* NiGeO3 (R-3, no. 148), R-3 order with 62% unlike pairs: DFT-HSE06 (remark: not the ground state) density 6.094 g cm⁻³, mean NN distance 1.861 angstrom, unit cell dimension a 4.994 angstrom, unit-cell edge length c 27.15 angstrom
* CaAlF5 (Immm): SevenNet-0 (machine-learned potential) G_VRH 36.55 GPa, polycrystalline Young's modulus (Hill) 95.06 GPa, maximum zone-centre vibrational frequency of the computational cell 641.5 cm⁻¹, Hill-averaged Poisson ratio 0.300, vL (polycrystal) 6.786 km/s, speed of sound (shear waves, polycrystal) 3.625 km/s
* K2CdSiTe4 (I-42m, no. 121), +2% biaxial strain in the (110) plane: DFT-r2SCAN theoretical E_gap 1.45 eV
* NbAl4 (I4/m, no. 87): PET-MAD-S 1.6 (machine-learned potential) (remark: doubtful: the cell is unstable against strain in DFT) G_VRH 57.88 GPa, polycrystalline Young's modulus (Hill) 145.8 GPa, elastic stiffness coefficient c11 151.2 GPa, elastic stiffness coefficient c12 78.17 GPa, elastic stiffness coefficient c13 76.41 GPa, elastic stiffness coefficient c33 146.2 GPa
* CaTlSn4 (Immm): DFT-r2SCAN N(E) within ~0.2 eV of EF 0.451 states/eV per atom
* ZrPd8 (I4/mmm), at 2 GPa: GFN1-xTB (tight binding) volume 16.3 Å³ per atom
* CsMg3ZnBiAs2 (Pmm2): PET-OMat-S (machine-learned potential) ΔEf -0.43 eV per atom
* AgAuZnSiTe4 (I-4): MN15 theoretical minimum vertical band gap 1.717 eV
* Mg2Cu2BiSb (P-4m2): r2SCAN+SOC N(E) within ~0.4 eV of EF 0.131 states/eV per atom
* Hf2Cu2PbSiAs2 (P-4m2): DFT-PBEsol bulk modulus B0 126 GPa
* Sr4Hf3O10 (I4/mmm, no. 139), +0.5% biaxial strain in the (110) plane: MACE-MPA-0 (machine-learned potential) total energy per atom referenced to zero strain 0.615 meV per atom, average of the two in-plane principal stresses (tension taken as positive) 1.330 GPa
* Pb3SnSe2Te2 (P4/mmm): MS1 theoretical E_gap 0.00 eV
* Zr4ZnCdC2 (P-6m2, no. 187): r2SCAN-L N(E) within ~0.2 eV of EF 0.686 states/eV per atom
* Ba2UP2O10 (C2/m, no. 12): r2SCAN+D3(BJ)-ATM volume 15.5 Å³ per atom; vs experimental value: volume = 15.35 Å³/atom (293 K, diffraction)
* Ni2GeO4 (Fd-3m, no. 227), +3% uniaxial strain along [110]: SCAN maximum local spin moment 1.675 μB; vs experimental value: unstrained Ni2GeO4 (spinel, Fd-3m): ordered moment = 2.2 μB (for Ni, neutron diffraction)
* H2TeNF5 (P21, no. 4): rev-vdW-DF2 directionally averaged hole effective mass (harmonic mean) 4.731 mₑ